DFT results

We ran LDA on Pb₃ZnS₂Se₂ in I4/mmm, No. 139 (remark: doubtful: the gap is so narrow that the bands may be inverted) and found that its CBM effective mass is 0.23 m_0.

When TaNbC₂ in R3̄m, No. 166 ((0001) plane strained biaxially by +0.75%) is calculated with PBE, the electronic density of states near the Fermi level (within about 0.2 eV) is 0.330 states/eV per atom and the Fermi velocity averaged over the Fermi surface is 7.534 10⁵ m/s.

When Sr2Mn2ZnPb3 in I4mm is calculated with SevenNet-0 (machine-learned potential), the Hill shear modulus is 13.74 GPa, the polycrystalline Young's modulus (Hill) is 34.99 GPa, the second-order elastic constant C11 is 41.80 GPa, the second-order elastic constant C12 is 20.84 GPa, the second-order elastic constant C13 is 16.00 GPa and the second-order elastic constant C33 is 42.15 GPa.

When CuFeV₄O₁₂ in P1̄, No. 2 (+1% uniaxial deformation along [100], cell otherwise fixed) is calculated with LDA, the maximum spin magnetic moment on a single atom is 3.394 μ_B, the strain energy Es is 0.239 meV/atom and the longitudinal stress in uniaxial tension (+) or compression (−) is 0.731 GPa.

We ran PBEsol on AlGa₂N₃ in P3m1, No. 156 and found that its calculated Eg (direct) is 2.302 eV. In experiments on AlGa2N3 (alloy, P63mc), the band gap is 4.09 eV (film, photoluminescence peak).

When Zr₂N₂O in P2₁/m, No. 11 is calculated with PET-MAD-S 1.6 (machine-learned potential), the mean atomic volume is 12.8 Å^3/atom.

When NaBaF₃ in Pm3̄m, No. 221 is calculated with AM05, the mean atomic volume is 15.1 Å^3/atom.

We ran r2SCAN on BaCaTi₂O₆ in P4/mmm, No. 123 and found that its enthalpy of formation is -3.44 eV/atom.

We ran PBE+D3(BJ) on Ag₅CuGe₂ in Pm, No. 6 (lattice fixed to that of Ag₅CuSn₂) (remark: doubtful: the k-mesh, or the interpolation on it, may be too coarse) and found that its electronic density of states near the Fermi level (within about 0.2 eV) is 0.285 states/eV per atom.

When HfZr₂N₃ in P3̄m1, No. 164 is calculated with r2SCAN, the electronic density of states near the Fermi level (within about 0.2 eV) is 0.300 states/eV per atom.

We ran r2SCAN on copper stannate (CuSnO₃) in R3̄, No. 148 and found that its electronic density of states near the Fermi level (within about 0.2 eV) is 0.600 states/eV per atom, its spin polarisation near the Fermi level is -100 % and its maximum spin magnetic moment on a single atom is 0.658 μ_B.

When Li₄WO₄ in I4/m, No. 87 is calculated with PBE, the mean atomic volume is 10.7 Å^3/atom.